LDA predicts that Cl on the Se site (Cl_Se) (next to 2 Pt and 1 Ta) in a sheet of TaPtS2Se2 (6.25% Cl-doped) has a work function of 5.05 eV. DD-r²SCANH gives cubic LiBr (F-43m, no. 216) a calculated widest gap near the Fermi level of 8.058 eV and a calculated gap between filled and empty levels of 8.058 eV. Experiment gives LiBr (Fm-3m) an optical gap of 7.2 eV (lowest absorption peak).